Formula	Symmetry	experiment	Theory	Result
Sr2InTaO6	I4/m	-	DFT (r2SCAN)	lowest zone-centre optical mode frequency -72 cm-1; maximum zone-center phonon frequency without the nonanalytic correction 830 cm-1
tetragonal Na3AuO2	P4_2/mnm, #136	volume 17.97 Å³/atom (diffraction)	DFT (r2SCAN)	volume per atom 18 A^3/atom
CsCoO2	P4/nmm	CsCoO2 (Cmce): ordered moment 2.628 μB (for Co, 300 K, neutron powder diffraction)	r2SCAN+U	largest atomic magnetic moment 2.69 μ_B; μ_0M_s 0.00 T
monoclinic scandium carbodiimide (Sc2(CN2)3)	C2/m, #12	-	DFT (r2SCAN)	magnetization M 0.0 μ_B/atom